| compound | symmetry | system | theory | result | observed |
|---|---|---|---|---|---|
| MgSe2 | Pnnm, orthorhombic | - | r2SCAN+rVV10, harmonic | lowest optical phonon at Γ (negative if imaginary) by r2SCAN 54 cm⁻¹; highest phonon at Γ without the LO shift by r2SCAN 281 cm⁻¹; lowest phonon among the waves that double the cell (negative if imaginary) by r2SCAN 33 cm⁻¹; most imaginary phonon (negative, or 0 if there is none) by r2SCAN 0 cm⁻¹; top of the phonon spectrum by r2SCAN 312 cm⁻¹; mean phonon frequency by r2SCAN 171 cm⁻¹ | - |
| SiO(SeO3) | Pnma, orthorhombic | - | r2SCAN+rVV10, harmonic | lowest optical phonon at Γ (negative if imaginary) by r2SCAN -12 cm⁻¹; highest phonon at Γ without the LO shift by r2SCAN 1262 cm⁻¹; lowest phonon among the waves that double the cell (negative if imaginary) by r2SCAN 10 cm⁻¹; top of the phonon spectrum by r2SCAN 1262 cm⁻¹ | - |
| Pt2MoO4 | C2/c | - | r2SCAN, harmonic | lowest optical phonon at Γ (negative if imaginary) by r2SCAN 77 cm⁻¹; highest phonon at Γ without the LO shift by r2SCAN 879 cm⁻¹; lowest phonon among the waves that double the cell (negative if imaginary) by r2SCAN 45 cm⁻¹; most imaginary phonon (negative, or 0 if there is none) by r2SCAN 0 cm⁻¹; top of the phonon spectrum by r2SCAN 899 cm⁻¹; mean phonon frequency by r2SCAN 365 cm⁻¹ | - |
| Rb2LiAlF6 | Fm-3m, cubic | element: Li | r2SCAN, harmonic | lowest optical phonon at Γ (negative if imaginary) by r2SCAN 117 cm⁻¹; highest phonon at Γ without the LO shift by r2SCAN 544 cm⁻¹; lowest phonon among the waves that double the cell (negative if imaginary) by r2SCAN 7 cm⁻¹; most imaginary phonon (negative, or 0 if there is none) by r2SCAN -25 cm⁻¹; top of the phonon spectrum by r2SCAN 618 cm⁻¹ | - |
| Zr7N6Cl2 | P-3m1, trigonal | - | r2SCAN+rVV10, harmonic | lowest optical phonon at Γ (negative if imaginary) by r2SCAN 44 cm⁻¹; highest phonon at Γ without the LO shift by r2SCAN 541 cm⁻¹; lowest phonon among the waves that double the cell (negative if imaginary) by r2SCAN 9 cm⁻¹; most imaginary phonon (negative, or 0 if there is none) by r2SCAN 0 cm⁻¹; top of the phonon spectrum by r2SCAN 548 cm⁻¹; mean phonon frequency by r2SCAN 304 cm⁻¹ | - |
| Pm3Pd20P6 | Fm-3m, cubic | - | r2SCAN, harmonic | lowest optical phonon at Γ (negative if imaginary) by r2SCAN 33 cm⁻¹; highest phonon at Γ without the LO shift by r2SCAN 351 cm⁻¹; lowest phonon among the waves that double the cell (negative if imaginary) by r2SCAN 33 cm⁻¹; most imaginary phonon (negative, or 0 if there is none) by r2SCAN 0 cm⁻¹; top of the phonon spectrum by r2SCAN 351 cm⁻¹; mean phonon frequency by r2SCAN 150 cm⁻¹ | - |
| ThRhPd2 | P4/mmm, tetragonal | - | r2SCAN+rVV10, harmonic | lowest optical phonon at Γ (negative if imaginary) by r2SCAN 71 cm⁻¹; highest phonon at Γ without the LO shift by r2SCAN 167 cm⁻¹; lowest phonon among the waves that double the cell (negative if imaginary) by r2SCAN 43 cm⁻¹; most imaginary phonon (negative, or 0 if there is none) by r2SCAN 0 cm⁻¹; top of the phonon spectrum by r2SCAN 181 cm⁻¹; mean phonon frequency by r2SCAN 118 cm⁻¹ | - |
| PdPtBe4 | F222, orthorhombic | element: Be | r2SCAN, harmonic | lowest optical phonon at Γ (negative if imaginary) by r2SCAN 146 cm⁻¹; highest phonon at Γ without the LO shift by r2SCAN 550 cm⁻¹; lowest phonon among the waves that double the cell (negative if imaginary) by r2SCAN 84 cm⁻¹; most imaginary phonon (negative, or 0 if there is none) by r2SCAN 0 cm⁻¹; top of the phonon spectrum by r2SCAN 581 cm⁻¹; mean phonon frequency by r2SCAN 332 cm⁻¹ | - |
| NiBe3 | Pm-3m, cubic | element: Ni | r2SCAN, harmonic | lowest optical phonon at Γ (negative if imaginary) by r2SCAN 386 cm⁻¹; highest phonon at Γ without the LO shift by r2SCAN 601 cm⁻¹; lowest phonon among the waves that double the cell (negative if imaginary) by r2SCAN 109 cm⁻¹; most imaginary phonon (negative, or 0 if there is none) by r2SCAN 0 cm⁻¹; top of the phonon spectrum by r2SCAN 625 cm⁻¹; mean phonon frequency by r2SCAN 407 cm⁻¹ | - |
| ScHfN2 | P4/mmm, tetragonal | element: Hf | r2SCAN, harmonic | lowest optical phonon at Γ (negative if imaginary) by r2SCAN 227 cm⁻¹; highest phonon at Γ without the LO shift by r2SCAN 513 cm⁻¹; lowest phonon among the waves that double the cell (negative if imaginary) by r2SCAN 113 cm⁻¹; most imaginary phonon (negative, or 0 if there is none) by r2SCAN 0 cm⁻¹; top of the phonon spectrum by r2SCAN 604 cm⁻¹; mean phonon frequency by r2SCAN 361 cm⁻¹ | - |
| ordered PtHg0.25Zn0.75 | P4/mmm, tetragonal | - | r2SCAN, harmonic | lowest optical phonon at Γ (negative if imaginary) by r2SCAN 38 cm⁻¹; highest phonon at Γ without the LO shift by r2SCAN 217 cm⁻¹; lowest phonon among the waves that double the cell (negative if imaginary) by r2SCAN 18 cm⁻¹; most imaginary phonon (negative, or 0 if there is none) by r2SCAN 0 cm⁻¹; top of the phonon spectrum by r2SCAN 217 cm⁻¹; mean phonon frequency by r2SCAN 124 cm⁻¹ | - |
| lanthanum scandate (LaScO3) | Imma, orthorhombic | - | r2SCAN, harmonic | lowest optical phonon at Γ (negative if imaginary) by r2SCAN 79 cm⁻¹; highest phonon at Γ without the LO shift by r2SCAN 694 cm⁻¹; lowest phonon among the waves that double the cell (negative if imaginary) by r2SCAN -86 cm⁻¹; most imaginary phonon (negative, or 0 if there is none) by r2SCAN -86 cm⁻¹; top of the phonon spectrum by r2SCAN 695 cm⁻¹ | - |
| GaAlO3 | I-4m2 | - | r2SCAN, harmonic | lowest optical phonon at Γ (negative if imaginary) by r2SCAN 115 cm⁻¹; highest phonon at Γ without the LO shift by r2SCAN 778 cm⁻¹; lowest phonon among the waves that double the cell (negative if imaginary) by r2SCAN -36 cm⁻¹; most imaginary phonon (negative, or 0 if there is none) by r2SCAN -37 cm⁻¹; top of the phonon spectrum by r2SCAN 907 cm⁻¹ | - |
| Sc2NbB5 | Cmcm, orthorhombic | - | r2SCAN, harmonic | lowest optical phonon at Γ (negative if imaginary) by r2SCAN 130 cm⁻¹; highest phonon at Γ without the LO shift by r2SCAN 804 cm⁻¹; lowest phonon among the waves that double the cell (negative if imaginary) by r2SCAN 66 cm⁻¹; most imaginary phonon (negative, or 0 if there is none) by r2SCAN 0 cm⁻¹; top of the phonon spectrum by r2SCAN 804 cm⁻¹; mean phonon frequency by r2SCAN 469 cm⁻¹ | - |
| potassium fluoride (KF) | P63/mmc, hexagonal | - | r2SCAN, harmonic | lowest optical phonon at Γ (negative if imaginary) by r2SCAN 117 cm⁻¹; highest phonon at Γ without the LO shift by r2SCAN 288 cm⁻¹; lowest phonon among the waves that double the cell (negative if imaginary) by r2SCAN 70 cm⁻¹; most imaginary phonon (negative, or 0 if there is none) by r2SCAN 0 cm⁻¹; top of the phonon spectrum by r2SCAN 336 cm⁻¹; mean phonon frequency by r2SCAN 168 cm⁻¹ | KF (Fm-3m): highest zone-centre phonon 185.8 cm⁻¹ |
| HfO2 | P42/nmc | - | r2SCAN, harmonic | lowest optical phonon at Γ (negative if imaginary) by r2SCAN 60 cm⁻¹; highest phonon at Γ without the LO shift by r2SCAN 676 cm⁻¹; lowest phonon among the waves that double the cell (negative if imaginary) by r2SCAN 27 cm⁻¹; most imaginary phonon (negative, or 0 if there is none) by r2SCAN 0 cm⁻¹; top of the phonon spectrum by r2SCAN 733 cm⁻¹; mean phonon frequency by r2SCAN 358 cm⁻¹ | HfO2 (P21/c): highest zone-centre phonon 773 cm⁻¹ (Raman scattering) |